First-principles data

In the lab, InN (F-43m) shows a highest zone-centre phonon of 457 cm⁻¹ (film, Raman scattering). When wurtzite InN (P63mc) (+1.5% biaxial strain in the (0001) plane) is calculated with MACE-MPA-0 (machine-learned potential) (remark: without LO-TO splitting), the highest Γ-point phonon frequency is 535 cm^-1. We ran PET-OMat-S (machine-learned potential) on ordered GaP0.25As0.75 (Amm2, orthorhombic) (+1.5% (001) biaxial strain) and found that its lowest optical-branch frequency at the BZ center (negative for an imaginary mode) is 58.55 cm^-1. We ran r²SCAN on BaAl2HfO6 (P4/mmm, tetragonal) (P = 7.5 GPa) (remark: doubtful) and found that its orientationally averaged effective hole mass (harmonic average) is 2.079 m0. When Al2NP (R3m) (+1.5% biaxial strain in the (0001) plane, other dimensions held) is calculated with GGA-PBE, the ⟨dNN⟩ is 2.056 Å, the minimum distance from N to its nearest neighbors is 1.918 Å and the longest N bond length in the first coordination shell is 2.108 Å. When Li2NbBiO6 (R3) (+1% uniaxial strain along [0001]) is calculated with LDA, the unit-cell parameter a is 5.289 Å, the length of lattice vector c is 14.11 Å, the density ρ is 6.003 g cm⁻³, the ⟨dNN⟩ is 2.000 Å, the minimum distance from Li to its nearest neighbors is 2.082 Å and the longest Li bond length in the first coordination shell is 2.280 Å. We ran HSE06@PBE on Ba3PbHf2O9 (P4/mmm, tetragonal) and found that its theoretical smallest valence-to-conduction band gap at the same k-point is 2.651 eV. We ran GGA-PBEsol on BaSnN2C2S2Cl2 (Pm, monoclinic) and found that its formation energy is -0.66 eV atom⁻¹. When Mn5FeSn2 (Amm2) is calculated with GGA-PBE, the V/N is 13.8 Å3/atom.